{"compound": "tetragonal ordered Mg₀.₅Cd₀.₂₅Zn₀.₂₅O", "space_group": "I4̄2m, No. 121", "system": "(100)-oriented surface, film 9.4 angstroms in thickness", "method": "PBEsol", "surface energy per unit area [J/m2]": 2.38}
{"compound": "monoclinic Ga₂Sr₃As₄", "space_group": "C2/c, No. 15", "system": "neutral V(As) (site 2 of 2), supercell of 36 atoms", "method": "PBEsol", "remark": "doubtful: the moment doesn't fit the electron count, so bands are partly filled on this k-mesh", "total spin magnetic moment of the cell [μ_B]": 0.610, "maximum local spin moment [μ_B]": 0.060}
{"compound": "tetragonal Zn₃Pd₂Ti", "space_group": "P4mm, No. 99", "system": "Al(Zn) (next to 5 Pd, 1 Ti and 8 Zn), 1 out of 12", "method": "PBEsol", "remark": "doubtful", "total spin magnetic moment of the cell [μ_B]": 1.442}
{"compound": "wolframite-type MoNiO₄", "system": "Ga(Ni), 1 out of 4", "lab value": "undoped MoNiO4 (P2/c): band gap = 1.7 eV (polycrystal, 295 K, optical reflectance edge)", "method": "r2SCAN+rVV10", "remark": "not the ground state", "calculated maximum bandgap in the neighbourhood of the Fermi energy [eV]": 1.192, "calculated E_LUMO − E_HOMO [eV]": 0.000}
{"compound": "tetragonal PdNb", "space_group": "P4/mmm, No. 123", "system": "(110)-oriented surface, film 11.8 angstroms in thickness", "method": "r2SCAN", "average DOS within approximately ±0.2 eV of the Fermi level [states/eV per atom]": 0.851}
{"compound": "monoclinic NiHf₂Ge₂", "space_group": "C2/m, No. 12", "method": "GAM", "remark": "doubtful: it includes the strain energy of another functional's geometry", "enthalpy of formation [eV atom⁻¹]": -0.67}
{"compound": "C54 Al₂Ru", "system": "(100)-oriented surface, film 10.6 angstroms in thickness", "method": "HSE06", "electron work function [eV]": 4.61}
{"compound": "Cs2NaCrF6", "space_group": "Fm-3m", "system": "(110) surface, 6.1 Å film", "method": "PET-OMat-S (machine-learned potential)", "surface energy per unit area [J/m2]": 0.32}
{"compound": "ScPd14Ag", "space_group": "P4/mmm", "system": "neutral Pd vacancy (site 2 of 5), 32-atom cell, from the pure elements", "method": "r2SCAN", "formation enthalpy [eV]": 1.02}
{"compound": "cubic YBaB₁₂", "space_group": "Fm3̄m, No. 225", "system": "neutral V(Y), vs. pure elements, 56 atoms/cell", "method": "r2SCAN", "formation enthalpy [eV]": 3.97}
{"compound": "monoclinic Pt₄Ca₃Si₂", "space_group": "C2/m, No. 12", "system": "neutral V(Pt) (3-fold site), supercell of 27 atoms", "method": "r2SCAN", "avg. 1NN radial relaxation around the defect (+ outward, − inward) [Å]": 0.247, "greatest distance moved by any host atom [Å]": 0.358}
{"compound": "monoclinic WTiO₃", "space_group": "C2/m, No. 12", "system": "(100)-oriented surface, film 10.4 angstroms in thickness", "method": "HSE06", "calculated E_gap [eV]": 0.00}
{"compound": "monoclinic In₂SrI₄", "space_group": "C2/m, No. 12", "system": "(100)-oriented surface, film 12.2 angstroms in thickness", "method": "LDA", "remark": "doubtful: it includes the strain energy of another functional's geometry", "surface energy per unit area [J/m2]": 0.09}
{"compound": "half-Heusler MgNiSb", "space_group": "F-43m", "method": "PBEsol+DMFT", "maximum long-time d-shell magnetic moment in the paramagnetic phase [μ_B]": 0.058, "max. instantaneous d moment [μ_B]": 0.903}
{"compound": "hexagonal Ta₂Ba₄O₉", "space_group": "P6₃/m, No. 176", "system": "Si(O) (5-fold site), 1 out of 18", "method": "HSE06", "average distance from the dopant site to its 2 nearest neighbors [Å]": 2.260, "volume change per atom [%]": 1.189}
{"compound": "orthorhombic TaBaNO₂", "space_group": "Imma, No. 74", "method": "MACE-MPA-0 (machine-learned potential)", "Debye temperature Θ_D from the average sound velocity [K]": 478.5}
{"compound": "In₃Pt₂", "system": "(0001) film, thickness ≈ 11 Å, Zn substituted for the outermost In", "method": "HSE06", "calculated E_gap [eV]": 0.00}
{"compound": "rhombohedral CdPb₄S₃Se₂", "space_group": "R3m, No. 160", "system": "(112̄0)-oriented surface, film 4.2 angstroms in thickness", "method": "HSE06", "calculated min. direct gap [eV]": 2.595}
{"compound": "tetragonal Pt₂Ir₂La₂P₃", "space_group": "I4̄m2, No. 119", "system": "neutral V(P) (4-fold site), supercell of 36 atoms", "method": "PBEsol", "remark": "doubtful: it relaxed to a cell whose proportions differ from the given one's by over 8%", "average DOS within approximately ±0.4 eV of the Fermi level [states/eV per atom]": 0.384}
{"compound": "tetragonal AgPt₃La₂Si₄", "space_group": "P4̄m2, No. 115", "system": "Ge(Si) (site 1 of 3), 25% Ge-doped", "method": "vdW-DF3-opt2", "average DOS within approximately ±0.4 eV of the Fermi level [states/eV per atom]": 0.456}
{"compound": "orthorhombic BiSc₅", "space_group": "Cmmm, No. 65", "system": "(100)-oriented surface, film 8.9 angstroms in thickness", "method": "r2SCAN+SOC", "electron work function [eV]": 3.13}
{"compound": "cubic FeYF₆", "space_group": "Fm3̄m, No. 225", "system": "(001)-oriented surface, film 12.3 angstroms in thickness", "method": "HSE06", "maximum local spin moment [μ_B]": 4.289}
{"compound": "Cu2MnGaSe4", "space_group": "I-42m", "system": "neutral Ga-on-Mn antisite, 32-atom cell", "method": "HSE06", "total spin magnetic moment of the cell [μ_B]": 12, "maximum local spin moment [μ_B]": 4.426}
{"compound": "TiCoSi", "space_group": "Pnma", "lab value": "a = 6.1 Å (powder, Guinier X-ray diffraction, on the paper's own axes)", "method": "r2SCAN", "a-axis lattice constant [Å]": 6.099, "b [Å]": 3.693, "lattice constant c [Å]": 6.821, "ρ [g/cm3]": 5.831, "avg. NN distance r_NN [Å]": 2.380, "mean bond length at the Co site for 4-fold coordination [Å]": 2.287}